First-principles data

| Crystal | Space group | Case | Method | Remark | Result | experiment |
|---|---|---|---|---|---|---|
| antiperovskite Ce$_{3}$AlN | - | - | r²SCAN | the magnetic order is undecided | maximum magnetic moment on an individual atom 0.79 μ_B; net magnetization 0.00 T; abs(P(E$_{F}$)) 0.00 %; energy of the lowest non-ferromagnetic order relative to the ferromagnetic state 0.0 meV per magnetic atom | - |
| Mg$_{4}$Te$_{3}$S | Pmm2, #25 | start: r²SCAN | G0W0 from r2SCAN | - | smallest vertical quasi-particle gap at the G₀W₀ level with an r²SCAN reference 3.60 eV; ΔE$_{g}$ (direct minus fundamental, G0W0 from r²SCAN) 0.08 eV | - |
| CoGaAl | Pnma | - | r2SCAN, from the Fermi surface | - | average plasma frequency 3.63 eV | - |
| RbCo$_{2}$Al$_{9}$ | P6/mmm, #191 | - | r²SCAN | - | rms group velocity of electrons at the Fermi energy 5.30 10⁵ m/s; a-axis plasma frequency 2.69 eV; plasma frequency along the b axis 2.69 eV; intraband plasma frequency for c-axis polarisation 4.57 eV | - |
| CaPtCu | Imma | (001) surface | PBEsol | - | γ$_{surf}$ 1.23 J m-2 | - |
| Na$_{3}$MoO$_{4}$ | P$\bar{1}$, #2 | - | r2SCAN+U | - | shear modulus 47 GPa; elastic modulus 114 GPa | - |
| Hf$_{3}$AlN (130) surface | Cmcm, #63 | - | r2SCAN+rVV10 | - | γ$_{surf}$ 2.19 J m-2 | - |
| Ag8 Al4 Pr1 | I4/mmm | - | r²SCAN | - | cell volume per atom 17.9 Å³ per atom | - |
| Co$_{7}$NiSi$_{16}$ | Fm$\bar{3}$m, #225 | interstitial beryllium ($\mathrm{Be_{i}}$) | r²SCAN | - | binding energy of an extra beryllium atom to the host lattice -0.84 eV; ΔV on adding one Be atom 3.3 Å^3; change in total magnetic moment of the cell on adding one Be atom 0.00 μ_B | - |
| Ti4VGe3 | P-31m | - | PBEsol | - | shear modulus 82 GPa; elastic modulus 209 GPa | - |
| Li$_{16}$Mn$_{7}$TiTe$_{8}$O$_{48}$ | R3, #146 | - | r2SCAN+U | - | heat of formation -1.81 eV atom⁻¹ | - |
| Ba$_{4}$GeSiSe$_{8}$ | Pmc2$_{1}$, #26 | - | r2SCAN+rVV10 | - | heat of formation -1.63 eV atom⁻¹ | - |
| Ti5Ge | Cmmm | (131) surface | r²SCAN | - | work function Φ 4.17 eV | - |
| Be$_{2}$GeSiN$_{4}$ | I$\bar{4}$, #82 | - | a fit to the RPA's screening (on r2SCAN's bands) | - | inverse screening length 1.48 Å⁻¹ | - |
| Y$_{3}$InN$_{2}$ | P6$_{3}$/mmc, #194 | - | HSE06 | - | density ρ 6.01 g/cm³; decomposition energy (negative if stable) 42 meV per atom | - |
| Nb$_{5}$In$_{2}$ | I4/mmm, #139 | - | r²SCAN | - | heat of formation 0.04 eV atom⁻¹ | - |
| Ag$_{8}$Al$_{7}$IrO$_{16}$ | P$\bar{3}$m1, #164 | - | r²SCAN | - | heat of formation -1.97 eV atom⁻¹ | - |
| ScNbO4 | P21/c | - | r²SCAN | - | self-trapped hole level depth 1.96 eV; self-trapped hole (STH) binding energy 0.719 eV | - |
| MgAuIn | F$\bar{4}$3m, #216 | - | r2SCAN+rVV10 | - | shear modulus 24 GPa; elastic modulus 65 GPa | - |
| BaYCuTe$_{3}$ | Cmcm, #63 | - | HSE06 | - | calculated bandgap energy 1.22 eV | - |
| Mn$_{6}$RhPt | P4/mmm, #123 | - | r²SCAN | - | maximum magnetic moment on an individual atom 3.92 μ_B; net magnetization 0.73 T; abs(P(E$_{F}$)) 43 %; energy of the lowest non-ferromagnetic order relative to the ferromagnetic state -249 meV per magnetic atom | Mn3Rh0.5Pt0.5 (alloy): ordered moment = 3.5 μB (for Mn, 77 K, neutron diffraction) |
| Ge4TeSe3 | Pmn21 | (010) surface | r2SCAN+rVV10 | - | γ$_{surf}$ 0.35 J m-2 | - |
| BaAg2SnS4 | I-42m | - | HSE06 | - | calculated bandgap energy 1.31 eV | BaAg2SnS4 (orthorhombic, I222): band gap = 1.77 eV (single crystal) |
| ilmenite-type MgGeO$_{3}$ | - | - | HSE06 | - | calculated lowest direct bandgap 6.15 eV; density ρ 4.97 g/cm³; decomposition energy (negative if stable) 14 meV per atom | density = 4.97 g/cm³ (ilmenite); MgGeO3 (Pbca): optical gap = 5.68 eV (polycrystal, 295 K, diffuse reflectance) |